orthorhombic Ga5InP4Sb2 in Pmm2, No. 25 by PET-OMat-S (machine-learned potential) → B0 59 GPa
tetragonal CdHf in P4/nmm, No. 129 by vdW-DF2 → B0 60 GPa
Mn2B3 in P63/mmc by HISS → B0 344 GPa
cubic CoGeIrSc in F-43m, No. 216 by PET-OMat-S (machine-learned potential) → B0 166 GPa
monoclinic InSbSe2 in C2/m, No. 12 by PET-MAD-S 1.6 (machine-learned potential) → B0 31 GPa
rhombohedral Cr3Te4 in R-3, No. 148 by PET-OMat-S (machine-learned potential) → B0 40 GPa; vs expt.: Cr3Te4 (C2/m): bulk modulus 43 GPa (powder, synchrotron XRD in diamond anvil cell to 30 GPa)
tetragonal CrFe9V2 in P4/mmm, No. 123 by PBEsol (remark: doubtful: it relaxed to a cell whose proportions differ from the given one's by over 8%) → B0 245 GPa
bct Sn in I4/mmm by SevenNet-l3i5 (machine-learned potential) → B0 45 GPa; vs expt.: bulk modulus 56.65 GPa (body-centered tetragonal, high-pressure phase, extrapolated to zero pressure, diamond anvil XRD)
rhombohedral Ba3S4Zn in R-3c, No. 167 by PBEsol → B0 45 GPa
rhombohedral HgS2Te2Zn3 in R3m, No. 160 by Stillinger-Weber (force field) → B0 87 GPa
tetragonal Be2Hg2MgTe5 in I-4m2, No. 119 by PBEsol → B0 47 GPa
rhombohedral BiCuO2 in R-3m, No. 166 by GAM → B0 88 GPa
monoclinic C4NbW2Zr in P2/m, No. 10, in the HfZrW2C4 lattice by PET-OMAD-S (machine-learned potential) → B0 272 GPa
trigonal O6S2Sc6Se in P-31m, No. 162 by r2SCAN → B0 145 GPa
tetragonal AgPd2Zn in P4/mmm, No. 123, P4/mmm before relaxation by PET-MAD-S 1.6 (machine-learned potential) → B0 124 GPa
tetragonal Pd8Zr in I4/mmm, No. 139 by GFN1-xTB (tight binding) → B0 136 GPa